[DFT-LDA] ScLaYAg [P4mm, no. 99]: average volume per atom = 24.5 Å3/atom
[r2SCAN meta-GGA] Zr2NbAu [P4/mmm]: average volume per atom = 20.0 Å3/atom
[CHGNet 0.3.0 (machine-learned potential)] B2 ruthenium aluminide [Pm-3m, no. 221], -1.5% uniaxial strain along [111]: average volume per atom = 13.4 Å3/atom; vs experiment: unstrained RuAl (Pm-3m): volume = 13.39 Å³/atom (diffraction)
[DFT (PBEsol)] TaNi2P2 [P-3m1, no. 164]: average volume per atom = 13.2 Å3/atom
[rev-vdW-DF2] MgC2 [P42/mnm]: average volume per atom = 12.7 Å3/atom
[HSE06 hybrid DFT] A15 V3Au, +0.8% biaxial strain in the (110) plane: average volume per atom = 14.2 Å3/atom; vs experiment: unstrained V3Au (Pm-3m): volume = 15.57 Å³/atom (diffraction)
[DFT (PBEsol)] Hf3CN2 [Immm]: average volume per atom = 11.7 Å3/atom
[r2SCAN meta-GGA] GeSi2 [Imma, no. 74], at 2 GPa: average volume per atom = 20.5 Å3/atom
[DFT (PBEsol)] Zr2VGa3 [R-3m]: average volume per atom = 16.6 Å3/atom
[MACE-MPA-0 (machine-learned potential)] La2Rh4NiPdB2 [I4/mmm, no. 139], +3% uniaxial strain along [001]: average volume per atom = 15.8 Å3/atom
[PET-OMat-S (machine-learned potential)] B19 TiPd [Pmma]: average volume per atom = 15.7 Å3/atom; vs experiment: TiPd (Pm-3m): volume = 16.08 Å³/atom (diffraction)
[r2SCAN meta-GGA] AgSeO3 [P21/m]: average volume per atom = 12.5 Å3/atom
[r2SCAN meta-GGA] AgGa2SbSe2 [I-4m2, no. 119]: average volume per atom = 26.4 Å3/atom
[r2SCAN meta-GGA] Ti4CN3 [I4/mmm, no. 139]: average volume per atom = 9.6 Å3/atom
[PET-OMAD-S (machine-learned potential)] SnPb [P4/mmm, no. 123]: average volume per atom = 28.2 Å3/atom
[r2SCAN meta-GGA] Ca2Rh3Pd [R-3m, no. 166]: average volume per atom = 17.8 Å3/atom
[optB88-vdW] TiSn2Se6 [C2/m, no. 12], -2% biaxial strain in the (001) plane: average volume per atom = 24.8 Å3/atom
[HSE06 hybrid DFT] AgAuSn4 [P4/mmm, no. 123]: average volume per atom = 25.5 Å3/atom
[PET-MAD-S 1.6 (machine-learned potential)] In5GaP6 [P31m]: average volume per atom = 24.7 Å3/atom
[HSE06 hybrid DFT] MgAg2SnTe4 [I-4, no. 82], +1.2% uniaxial strain along [100]: average volume per atom = 33.9 Å3/atom
[DFT-LDA] ZrZn [Pnma, no. 62]: average volume per atom = 17.6 Å3/atom; vs experiment: ZrZn (Pm-3m): volume = 18.56 Å³/atom (diffraction)
[SG4] Ti2RuRh [Fm-3m, no. 225]: average volume per atom = 14.3 Å3/atom
[MACE-MPA-0 (machine-learned potential)] In2Te [R-3m, no. 166], at 2 GPa: average volume per atom = 30.2 Å3/atom
[HSE06 hybrid DFT] barium hexafluoropalladate [Fm-3m, no. 225]: average volume per atom = 22.3 Å3/atom